First-principles data

* PtNi₄ (space group No. 166), +2% (0001) biaxial strain: rVV10 magnetic moment 0.60 μB/atom
* W3VSe8 (space group P3m1): DFT-PBE magnetic moment 0.07 μB/atom
* MoCo₂ (space group No. 227), lattice parameters set to NbCo₂ values: WC magnetic moment 0.52 μB/atom
* double perovskite Ba₂CoMoO₆, -1% (001) biaxial strain: DFT (r2SCAN) magnetic moment 0.30 μB/atom
* InVCSn (space group P3m1), at 0.5 GPa: DFT-PBE magnetic moment 0.14 μB/atom
* cubic perovskite SRO: DFT-PBEsol magnetic moment 0.28 μB/atom [lab value: SrRuO3 (orthorhombic perovskite, Pnma): saturation moment per atom 0.32 μB (single crystal, magnetization)]
* MnFeCo3Pd3 (space group R-3m): DFT-PBE magnetic moment 1.55 μB/atom
* Sr₂LaRuO₆ (space group No. 148): vdW-DF magnetic moment 0.30 μB/atom
* TiVP₄O₁₄ (space group No. 1), +1% (001) biaxial strain: DFT-PBE magnetic moment 0.05 μB/atom
* WVO₄ (space group No. 65), uniaxial strain ε = +2.4% along [100]: DFT (LDA) magnetic moment 0.23 μB/atom
* RbBe₃CoF₉ (space group No. 188): PBE+U magnetic moment 0.21 μB/atom
* IrMoO4 (space group Cmmm): DFT-PBE (remark: not the ground state) magnetic moment 0.17 μB/atom
* SbFeO₃ (space group No. 161), ferromagnetic: DFT-PBEsol magnetic moment 0.52 μB/atom
* SmHfSi (space group I4/mmm), at 2 GPa: DFT-PBE magnetic moment 2.09 μB/atom
* CrAuO2 (space group R-3m), at 10 GPa: DFT (LDA) magnetic moment 0.74 μB/atom
* Ba₃Ru₂O₇ (space group No. 139), +2% strain along [001], no Poisson relaxation: DFT-PBEsol (remark: doubtful) magnetic moment 0.18 μB/atom
* delafossite cuprous chromite: DFT-PBE (remark: not the ground state) magnetic moment 0.75 μB/atom
* Co₂NiAl₄ (space group No. 8): DFT (r2SCAN) magnetic moment 0.21 μB/atom
* PbMnAs2 (space group R3m), at 4 GPa: BLYP magnetic moment 0.92 μB/atom
* Mn₄AuZn₃ (space group No. 123), +1% strain along [100], no Poisson relaxation: DFT-PBEsol magnetic moment 1.75 μB/atom
* HfCoNiSi2 (space group P42/mmc): DFT (r2SCAN) magnetic moment 0.22 μB/atom
* Fe₈Ni₄As₅ (space group No. 87): DFT-PBE magnetic moment 0.88 μB/atom
* MnCdSeTe (space group P3m1): DFT-PBE magnetic moment 1.22 μB/atom
* K2CoPtF6 (space group P4/mmm): WC (remark: doubtful: a missing or small moment may come from starting with too little spin, or none) magnetic moment 0.25 μB/atom